Calculated properties

## O1 Zn1
RPBE results
longitudinal velocity of sound: 5.70 km s⁻¹
shear sound velocity: 2.81 km s⁻¹
θ_Debye: 401 K
lab value: longitudinal speed of sound 6.4 km/s (zincite), transverse speed of sound 2.84 km/s (293 K), Debye temperature 419 K (298 K, from elastic constants, sound velocities)

## Fe1 Ga3 (P4_2/mnm, No. 136)
LDA results
longitudinal velocity of sound: 5.61 km s⁻¹
shear sound velocity: 3.25 km s⁻¹
θ_Debye: 433 K
lab value: Debye temperature 382 K (single crystal, calorimetric, T^3 term of heat capacity below 3 K)

## A15 V3Ga
vdW-DF3-opt2 results
longitudinal velocity of sound: 5.38 km s⁻¹
shear sound velocity: 1.51 km s⁻¹
θ_Debye: 215 K
lab value: Debye temperature 310 K (0 K, calorimetric, argon-quenched from 1250 °C)

## alunite (KAl3(SO4)2(OH)6)
r²SCAN+D4 results
longitudinal velocity of sound: 7.07 km s⁻¹
shear sound velocity: 4.41 km s⁻¹
θ_Debye: 677 K